{"formula": "gallium indium nitride (GaInN2)", "sg": "P3m1, #156", "xc": "r2SCAN meta-GGA", "min. optical phonon freq. at Γ (imag. as negative) [cm⁻¹]": 105.4}
{"formula": "h-BN", "case": "under uniaxial strain of -1.6% in the [0001] direction", "expt.": "unstrained BN (hexagonal, AA' stacking, P63/mmc): highest zone-centre phonon 1367 cm⁻¹ (infrared spectroscopy)", "xc": "rev-vdW-DF2", "remark": "without LO-TO splitting", "highest optical phonon frequency at Γ [cm⁻¹]": 1346}
{"formula": "indium aluminum phosphide (InAl2P3)", "sg": "I-4m2, #119", "xc": "DFT-LDA", "C33 [GPa]": 117.2, "C44 [GPa]": 54.46}
{"formula": "Fe-Pt-Co compound Fe3PtCo2", "sg": "P4/mmm, #123", "xc": "LAK", "calculated bandgap [eV]": 0.00}
{"formula": "diamond cubic Si", "sg": "Fd-3m", "expt.": "volume 20.02 Å³/atom (300 K, diffraction)", "xc": "MACE-MPA-0 (machine-learned potential)", "mean atomic volume [Å^3/atom]": 20.4}
{"formula": "MoReSe4", "sg": "P-6m2", "case": "at 6 GPa", "xc": "r2SCAN+D3(BJ)", "mean atomic volume [Å^3/atom]": 18.5}
{"formula": "Al6As3P2Sb", "sg": "Cm, #8", "case": "under uniaxial strain of +0.8% in the [001] direction", "xc": "GFN1-xTB (tight binding)", "mean atomic volume [Å^3/atom]": 22.1}
{"formula": "Hf2N4Si", "sg": "I-42d, #122", "xc": "LAK", "calculated lowest direct band-gap energy E_dir [eV]": 2.370}